DFT results

compound	symmetry	theory	result	expt.
β-Si3N4	P63/m	r2SCAN	volume 10.4 Å³ per atom	volume 10.40 Å³/atom (295 K, diffraction)
Cs3Sc6O4N4	P21/m	r2SCAN+rVV10	volume 25.3 Å³ per atom	-
CuS$_4$O$_{13}$	P$\bar{1}$, no. 2	r2SCAN+U+rVV10	volume 12.9 Å³ per atom	-
Re3C2	R-3m	r2SCAN	formation energy 0.05 eV per atom	-
Li$_2$MgBr$_4$	Fmmm, no. 69	r2SCAN	electronic permittivity by r2SCAN 3.25	-
Sc$_7$Pd$_{39}$BeSn$_8$Si	Imm2, no. 44	r2SCAN	shear modulus 52 GPa; Young's modulus 140 GPa	-
Ta$_3$V$_6$Hg$_2$B$_{16}$	R$\bar{3}$m, no. 166	r2SCAN	net magnetic moment 0.00 μB per atom	-
Cs$_2$Hf$_4$Ti$_3$C$_{14}$Te$_6$Se$_6$	P3, no. 143	r2SCAN+rVV10	formation energy -0.71 eV per atom	-
CaPd$_4$Al	I4/mmm, no. 139	r2SCAN	bulk modulus 120 GPa	-
Na$_7$LiPt$_8$As$_8$S$_{16}$	P1, no. 1	r2SCAN	density-of-states mass of the electrons 1.52 mₑ; density-of-states mass of the holes 2.51 mₑ; mean hole mass in r2SCAN 1.12 mₑ; electrons' least distance to the next band, among the states near their edge 0.03 eV; electron mass in the lightest direction 0.44 mₑ; electron mass in the heaviest direction 1.05 mₑ	-
KNaCaY$_2$ZrSb$_2$TeBr$_2$	P4/nmm, no. 129	LDA	volume 27.4 Å³ per atom	-
Cu3Sn	P63/mmc	r2SCAN+rVV10	volume 13.8 Å³ per atom	Cu3Sn (Cmcm): volume 14.28 Å³/atom (293 K, diffraction)